Simulation summary

formula; space group; system; functional; result; expt.
scandium gallium germanide Sc₄Ga₃Ge; No. 25; -; PBEsol; formation energy -0.71 eV/atom; -
PNO; No. 9; -; HSE06; calculated bandgap 6.74 eV; -
Ti-Ru-Ni-Bi compound Ti₂RuNiBi₂; No. 122; -; PBEsol+DMFT; calculated bandgap 0.29 eV; -
LiO2I; P42/ncm; -; SevenNet-l3i5+D3(BJ) (machine-learned potential); "c44 18.91 GPa; Poisson's ratio νH in the Hill approximation 0.331"; -
RhTeBr; P3m1; -; LDA; V/N 23.5 Å³ per atom; -
indium scandium thallium selenide InScTl₂Se₄; No. 10; -; PBEsol; compression modulus 48 GPa; -
lead cadmium telluride Pb₃CdTe₄; No. 38; -; rev-vdW-DF2; orientationally averaged effective hole mass (harmonic average) 0.155 m₀; -
Ru-Co-Ni-Al compound Ru₂CoNi₂Al₃; No. 160; -; PBEsol; "lattice parameter along the a axis 4.094 Å; unit cell dimension c 20.15 Å; density 7.827 g cm⁻³; average nearest-neighbor distance 2.490 Å; minimum first-shell distance around Ru 2.459 Å; longest Ru bond length in the first coordination shell 2.902 Å"; -
21R-SiC; R3m; +2.25% shear strain between [1-100] and [0001]; MS1; calculated bandgap 2.16 eV; unstrained SiC (21R, R3m): band gap 2.86 eV (4.2 K, indirect, exciton gap (exciton binding energy not added))
SeOH2; Pca21; -; r2SCAN+D3(BJ); conduction-band effective mass 0.45 m₀; -
C₇H₁₂Cl₆N₆O₆; No. 5; at 1 GPa; r2SCAN+D3(BJ); V/N 11.1 Å³ per atom; C7H12Cl6N6O6 (C2) at ambient pressure: volume 12.30 Å³/atom (295 K, diffraction)
TaPtS₂Se₂; No. 6; -; rev-vdW-DF2; "lattice parameter along the a axis 5.921 Å; b-axis length 3.521 Å; unit cell dimension c 5.945 Å; density 8.014 g cm⁻³; average nearest-neighbor distance 2.476 Å; angle between the a and c axes of the conventional cell 90.44 °"; -
cesium lanthanum cadmium chloride CsLaCdCl₆; No. 149; -; MS2; calculated minimum vertical band gap 4.641 eV; -
tungsten telluride W₅Te₈; No. 12; uniaxial strain ε = +1.5% along [001]; r2SCAN+rVV10; calculated bandgap 0.00 eV; -
S; No. 12; at 2 GPa; r2SCAN+D3(BJ); "longest S bond length in the first coordination shell 1.871 Å; change in cell volume -9.534 %"; -
sodium lithium niobium sulfide NaLiNb₂S₄; No. 164; -; r²SCAN; formation energy -1.49 eV/atom; -
alpha-WO₃; No. 130; uniaxial strain ε = -0.75% along [001]; PET-OMAD-S (machine-learned potential); V/N 13.6 Å³ per atom; unstrained WO3 (P4/ncc): volume 13.74 Å³/atom (diffraction)
Co-Pt compound CoPt; No. 164; under biaxial strain of +1% in the (0001) plane, other dimensions fixed; PBEsol; average in-plane stress (σxx + σyy)/2 (tensile > 0) 5.957 GPa; -
gallium sulfide Ga₂S₃; No. 109; -; HSE06; "lattice parameter along the a axis 6.786 Å; unit cell dimension c 10.71 Å; density 3.174 g cm⁻³; average nearest-neighbor distance 2.248 Å; minimum first-shell distance around S 2.219 Å; longest S bond length in the first coordination shell 2.342 Å"; Ga2S3 (Cc): density 3.7 g/cm³
RbCoGaF6; P-31m; -; PBEsol+DMFT; calculated bandgap 1.68 eV; -
Zr2CoPtCu2In2; P-4m2; -; HISS; V/N 16.8 Å³ per atom; -
Cu2Cr3TaS8; R-3m; spins 120° order; LDA; calculated bandgap 0.00 eV; -
CaZnAsI; R-3m; -; HSE06+D3(BJ); calculated bandgap 1.54 eV; -
MnNbO3; R-3c; spins ferromagnetic; HSE06; maximum local spin moment 4.515 Bohr magnetons; -